Calculated properties

Q: What does evGW0@r2SCAN give for MgZnGa2Al2O8 in Imm2 (-0.5% biaxial strain in the (001) plane)?
A: The calculated smallest direct gap is 6.461 eV and the median energy of the optical transitions is 14.50 eV.

Task: estimate the HSEsol result for HfTiO4 in Pm.
Answer: calculated smallest direct gap 4.227 eV, hole mass (harmonic mean over directions) 1.189 m_e, shear modulus (Hill average) 106.8 GPa, Young's modulus (Hill average) 281.9 GPa, Poisson's ratio (Hill average) 0.319 and longitudinal speed of sound in a polycrystal 7.073 km/s

Task: estimate the HSE06 result for Pb4S6SeSn3 in Cm, #8.
Answer: calculated smallest direct gap 0.442 eV

Q: What does HSE06 give for As4K8Li3Na in Imm2, #44?
A: The calculated smallest direct gap is 0.921 eV.

Task: estimate the HSE06 result for ordered GeSe0.5Te0.5 in Pmn21, #31 (+2.4% biaxial strain in (010), no Poisson relaxation).
Answer: calculated smallest direct gap 1.168 eV

Q: What does HSE06+D3 give for Bi5S4SbTe5 in P3m1, #156 (biaxial ε_∥ = -1%, (0001) plane)?
A: The calculated smallest direct gap is 0.580 eV, the energy relative to the unstrained cell is 1.689 meV/atom and the mean in-plane stress, positive in tension is -0.884 GPa.

Q: What does HSE06 give for Al7NP6 in R3m, #160?
A: The calculated smallest direct gap is 1.526 eV.

Task: estimate the r2SCAN+D3(BJ) result for GeLu2Te in I-42d, #122 (in the In2GeTe lattice).
Answer: calculated smallest direct gap 0.519 eV

Q: What does HSE06 give for BaScAgSe3 in P21/m (-1.6% biaxial strain in the (001) plane)?
A: The calculated smallest direct gap is 1.550 eV.

Q: What does HSE06 give for O8PSc2V in I-4m2, #119 (at 1.5 GPa)?
A: The calculated smallest direct gap is 4.542 eV and the hole mass (harmonic mean over directions) is 5.345 m_e.
In experiments on ScV0.5P0.5O4 (alloy, I41/amd) at ambient pressure, the band gap is 3.46 eV (295 K, diffuse reflectance).

Task: estimate the PBEsol result for GeMg4N8Sn3 in P1, #1.
Answer: calculated smallest direct gap 1.428 eV

Q: What does HSE06 give for Cd2Cl8K2Pd in C2/m, #12?
A: The calculated smallest direct gap is 3.416 eV and the hole mass (harmonic mean over directions) is 1.970 m_e.

Q: What does OFR2 give for MgGeO3 in P21/m (at 2 GPa)?
A: The calculated smallest direct gap is 3.534 eV.
When MgGeO3 (Pbca) at ambient pressure is measured, the optical gap is 5.68 eV (polycrystal, 295 K, diffuse reflectance).

Q: What does GW (G0W0 from r2SCAN) give for GeO8Si2Zr in Pm, #6?
A: The calculated smallest direct gap is 3.645 eV.

Task: estimate the DSH result for BaHLiO in P4/nmm, #129.
Answer: calculated smallest direct gap 4.207 eV

Task: estimate the sX-LDA result for Bi3SbO2S4 in Cm.
Answer: calculated smallest direct gap 1.813 eV